## rhombohedral SiC [#166], substitutional gallium impurity at the silicon site (Ga(Si)), 1-in-14 replacement
LDA results
energy of substitution: 1.44 eV

## Y2ScInN4 [R3m], neutral In vacancy, 32-atom cell
LDA results
remark: doubtful
net spin magnetization integrated over the cell: 0.049 Bohr magnetons
largest on-site spin moment: 0.008 Bohr magnetons

## monoclinic LiH2N [#5]
PBE0@PBE results
calculated largest energy gap near the Fermi level: 5.640 eV
calculated HOMO-LUMO gap: 5.640 eV

## trigonal Co2Ni [#164], (0001) surface plane, 6.0-Å-thick slab
PBEsol results
net magnetization: 1.32 μ_B/atom

## trigonal GaAlP2 [#156], (11-20) surface plane, 7.8-Å-thick slab
PET-OMat-S (machine-learned potential) results
specific surface energy: 0.73 J m-2

## monoclinic NbTi3Si2Ge2 [#6], substitutional gallium impurity at the silicon site (Ga(Si)) (site 1 of 2), 1-in-8 replacement
PBE results
mean density of states in a window of roughly ±0.4 eV centred on E_F: 0.613 states/eV per atom

## monoclinic ZrTi2SnTe8 [#10], neutral titanium-on-tellurium antisite (Ti(Te)) (next to 2 Ti and 1 Zr), 24-atom supercell
r2SCAN+rVV10 results
mean density of states in a window of roughly ±0.4 eV centred on E_F: 0.505 states/eV per atom

## trigonal Cu2GaInO4 [#164], substitutional zinc impurity at the indium site (Zn(In)), 1-in-4 replacement
AM05 results
remark: doubtful: it includes the strain energy of another functional's geometry
energy of substitution: 0.53 eV

## MnP-type PdGe [Pnma]
PBE results
V/N: 16.6 Å³/atom
lab value: volume 15.75 Å³/atom (diffraction)

## monoclinic CuAu2 [#15], (001) surface plane, 11.4-Å-thick slab
PBEsol results
mean density of states in a window of roughly ±0.2 eV centred on E_F: 0.321 states/eV per atom

## orthorhombic W3MoSi8 [#65], neutral missing tungsten atom (v(W)) (site 1 of 2), pure-element reservoirs, 36-atom supercell
PBE results
E_f: 3.15 eV

## B11 ZrAg, (001) surface plane, 19.6-Å-thick slab
r2SCAN results
mean density of states in a window of roughly ±0.2 eV centred on E_F: 0.855 states/eV per atom

## monoclinic TaVO5 [#11]
r2SCAN results
lattice parameter a: 3.930 Å
cell length b: 3.714 Å
lattice parameter c: 12.36 Å
conventional-cell β: 90.15 °

## KGdOSe [R3m], (11-20) surface, 3.8 Å film
PBE results
⟨d_NN⟩: 2.467 Å
film thickness t from the outermost nuclear positions: 2.813 Å
closest atom–atom distance: 2.098 Å

## orthorhombic YAlSi [#63], (100) surface plane, 8.0-Å-thick slab
MACE-MPA-0 (machine-learned potential) results
specific surface energy: 1.23 J m-2

## triclinic In2ScGaAl4O12 [#1]
mBJ results
harmonic average of the effective mass of holes over crystal directions: 5.657 m_e

## cubic Si7C [#215], substitutional phosphorus impurity at the silicon site (P(Si)) (next to 1 C), 1-in-28 replacement
PBE+D3(BJ) results
remark: doubtful: it includes the strain energy of another functional's geometry
energy of substitution: 0.18 eV

## orthorhombic Al3PN2 [#36], (110) surface plane, 5.0-Å-thick slab
LDA results
electron affinity χ: 4.20 eV

## ZrTiO4 [Pmma], (100) surface, 3.9 Å film
HSE06 results
calculated E_g (direct): 4.873 eV
lab value: bulk ZrTiO4 (alloy, Pbcn): band gap 3.65 eV (diffuse reflectance at room temperature)

## orthorhombic MgScGe2 [#38], (010) surface plane, 6.1-Å-thick slab
PET-OMat-S (machine-learned potential) results
specific surface energy: 1.02 J m-2

## ferroelectric LiNbO3
PBEsol results
bulk modulus B: 114 GPa
lab value: bulk modulus 115.4 GPa (single crystal, 298 K, constant E, Reuss value from measured single-crystal elastic constants)

## AgAuF4 [I4/mcm], neutral Ag-on-Au antisite, 24-atom cell
LDA results
calculated largest energy gap near the Fermi level: 0.568 eV
calculated HOMO-LUMO gap: 0.115 eV

## Fe4Ni [Fmmm]
PBE results
V/N: 11.5 Å³/atom

## Hg3Zn2CdS3Se3 [P31m], (10-10) surface, 6.2 Å film
r2SCAN+rVV10 results
E_vac − E_VBM: 6.20 eV

## monoclinic Lu2GaAlO6 [#12]
SevenNet-0 (machine-learned potential) results
elastic Debye temperature θ_D: 476.0 K

## orthorhombic NbW3S8 [#25], neutral missing sulfur atom (v(S)) (site 2 of 4), pure-element reservoirs, 24-atom supercell
PBE+D3(BJ) results
E_f: 3.07 eV

## tetragonal Hf5TiCr2N8 [#139]
PBEsol results
formation energy from the elements: -1.60 eV/atom

## Cd3SSeTe [P3m1], neutral Cd interstitial, 36-atom cell, from the pure elements
PBE+D3(BJ) results
remark: doubtful: it includes the strain energy of another functional's geometry
E_f: 1.16 eV

## AgCu3O2, film, in (0001) orientation,, thickness: approx. 12 Å, indexing: ordered cell, substitution: S for outermost O
HSEsol results
calculated E_g (direct): 2.217 eV

## WNb, film, in (100) orientation,, around 10 angstroms thick, outermost niobium swapped out for rhenium
LDA results
mean density of states in a window of roughly ±0.2 eV centred on E_F: 1.147 states/eV per atom

## SC16 GaAs, (001) surface plane, 10.6-Å-thick slab
LDA results
electron affinity χ: 4.33 eV
lab value: GaAs (F-43m): electron affinity 4.07 eV (300 K)

## WGeSi [I4mm], (110) surface, 11.6 Å film
PBE results
workfunction: 4.35 eV